Simulation summary

Ba2LaNbO6 [R-3, rhombohedral]; WC; atomic volume 16.0 Å³/atom [measured: Ba2LaNbO6 (C2/m): volume 15.61 Å³/atom (300 K, diffraction)]
L12 NbRh3, ε_biax = -1% in the (111) plane; DFT-r2SCAN; atomic volume 14.2 Å³/atom [measured: unstrained NbRh3 (Pm-3m): volume 14.43 Å³/atom (diffraction)]
BaSr2Zr3O9 [P4/mmm, tetragonal]; DFT-HSE06; atomic volume 14.3 Å³/atom
Co9Al2Ga [Immm, orthorhombic]; SOGGA; atomic volume 10.9 Å³/atom
Nb2WTiSi4 [Pmm2, orthorhombic]; DFT-HSE06; atomic volume 15.2 Å³/atom
MgZn3S2Te2 [Pm, monoclinic]; DFT-PBEsol; atomic volume 24.2 Å³/atom
SrPb3S4 [R-3m], +1% uniaxial strain along [1-100]; Hartree-Fock+SOC; atomic volume 29.7 Å³/atom
Hf2TiMnAl3 [P6mm, hexagonal]; DFT-r2SCAN (remark: doubtful); atomic volume 17.3 Å³/atom
magnesium cyanamide [R-3m, rhombohedral]; PET-MAD-S 1.6 (machine-learned potential); atomic volume 10.9 Å³/atom
AgSnBi [F-43m, cubic]; OFR2; atomic volume 26.6 Å³/atom
CuInGa4O8 [F-43m, cubic]; MACE-MPA-0 (machine-learned potential); atomic volume 11.3 Å³/atom
Sr5MgS6 [C2/m, monoclinic]; DFT-r2SCAN; atomic volume 26.0 Å³/atom
Fe4Pd5 [I4/mmm, tetragonal]; mBEEF; atomic volume 13.7 Å³/atom
rutile vanadium dioxide, uniaxially strained by -1% along [110]; PET-OMat-S (machine-learned potential) (remark: doubtful: it relaxed to a cell whose proportions differ from the given one's by over 8%); atomic volume 10.2 Å³/atom [measured: unstrained VO2 (P42/mnm): volume 9.77 Å³/atom (diffraction)]
BaZrN2 [P4/nmm], at 16 GPa; PET-OMat-S (machine-learned potential); atomic volume 16.4 Å³/atom
gamma-indium monoselenide; rVV10; atomic volume 30.8 Å³/atom
LaRhCo2 [R-3m, rhombohedral]; DFT-HSE06; atomic volume 20.0 Å³/atom
Hf2GeN [P63/mmc, hexagonal], ε_biax = -1.2% in the (0001) plane; DFT-HSE06; atomic volume 15.0 Å³/atom
BaMgO2 [P3121, trigonal]; DFT-PBEsol; atomic volume 16.7 Å³/atom
Li6SbO5I [F-43m]; DFT-r2SCAN; atomic volume 12.9 Å³/atom
germanium disulfide [Fdd2, orthorhombic], uniaxially strained by -0.8% along [010]; DFT-PBEsol; atomic volume 27.3 Å³/atom [measured: unstrained GeS2 (Fdd2): volume 24.82 Å³/atom (diffraction)]
Co2NiAl3 [C2/m], -4.5% biaxial strain in the (001) plane; DFT-HSE06; atomic volume 11.2 Å³/atom
HfTiB4 [P6/mmm]; DFT-r2SCAN; atomic volume 9.2 Å³/atom
TaAgGe2 [P4/nmm]; WC; atomic volume 16.5 Å³/atom